Calculated properties

In the lab, NaFeO2 (Pna21) shows a volume of 13.60 Å³/atom (diffraction). Within r²SCAN+U+rVV10, orthorhombic sodium ferrite in Pna21, no. 33 is found to have a cell volume per atom of 13.4 Å^3/atom.
Within r²SCAN+U+rVV10, MgMn3AsCl5 in P21/m is found to have a cell volume per atom of 21.9 Å^3/atom.
rhombohedral VNb2C2 in R-3m, no. 166 was studied in r2SCAN, where its cell volume per atom equals 12.0 Å^3/atom.
Ga2Zr4NbN3 in R3m was studied in PBE, where its cell volume per atom equals 15.0 Å^3/atom.
When Ba3SnO (Pm-3m) is measured, the volume is 32.34 Å³/atom (diffraction). antiperovskite Ba3SnO in Pm-3m was studied in HSE06, where its cell volume per atom equals 32.6 Å^3/atom.
Within r2SCAN, cubic Tc2NbSi in Fm-3m, no. 225 is found to have a cell volume per atom of 14.4 Å^3/atom.
Within r²SCAN+rVV10, monoclinic Ag2Tl2SiS4 in C2/c, no. 15 is found to have a cell volume per atom of 23.4 Å^3/atom.
Within r²SCAN+U+rVV10, monoclinic Co4RhO10H5 in P21, no. 4 is found to have a cell volume per atom of 8.1 Å^3/atom.
Within PBE, orthorhombic TaMgS3 in Cmcm, no. 63 is found to have a cell volume per atom of 17.6 Å^3/atom.
Within HSE06, monoclinic Y2TlCl7 in Cm, no. 8 is found to have a cell volume per atom of 30.6 Å^3/atom.
Within r2SCAN, orthorhombic Pb2Rb2Ge2O9 in Cmcm, no. 63 is found to have a cell volume per atom of 16.2 Å^3/atom.
elpasolite Cs2NaLaCl6 in Fm-3m was studied in r2SCAN, where its cell volume per atom equals 33.4 Å^3/atom.
Within r2SCAN, Mg2Zr4VN8 in I4/mmm is found to have a cell volume per atom of 11.7 Å^3/atom.
Experimentally, MgH2 (P42/mnm) has a volume of 10.27 Å³/atom (diffraction). Within r2SCAN, cubic magnesium dihydride in Fd-3m, no. 227 is found to have a cell volume per atom of 12.7 Å^3/atom.
Within r²SCAN+rVV10, Cu3PSeS3 in Pmn21 is found to have a cell volume per atom of 17.7 Å^3/atom.
ilmenite-type MnMgO3 was studied in r²SCAN+rVV10, where its cell volume per atom equals 9.5 Å^3/atom.
Within r2SCAN, orthorhombic Co2Mg3Ce2 in Cmmm, no. 65 is found to have a cell volume per atom of 21.0 Å^3/atom.
Within r2SCAN, hexagonal MgBaAsH in P63mc, no. 186 is found to have a cell volume per atom of 24.4 Å^3/atom.
In experiments on Co3Ta (Pm-3m), the volume is 12.36 Å³/atom (diffraction). hexagonal Co3Ta in P63/mmc, no. 194 was studied in r2SCAN, where its cell volume per atom equals 11.8 Å^3/atom.
Within HSE06, TlHgF3 in R3c is found to have a cell volume per atom of 18.6 Å^3/atom.
trigonal Sn2PtS6 in P-31m, no. 162 was studied in r2SCAN, where its cell volume per atom equals 23.6 Å^3/atom.
trigonal Rh4Mn3Sb3 in P-3m1, no. 164 was studied in r²SCAN+rVV10, where its cell volume per atom equals 17.3 Å^3/atom.
When Ta2C (P-3m1) is measured, the volume is 13.77 Å³/atom (293 K, diffraction). anti-CdI2-type ditantalum carbide was studied in PBE, where its cell volume per atom equals 14.0 Å^3/atom.
Within r²SCAN+rVV10, hexagonal AlBaSi in P-6m2, no. 187 is found to have a cell volume per atom of 27.6 Å^3/atom.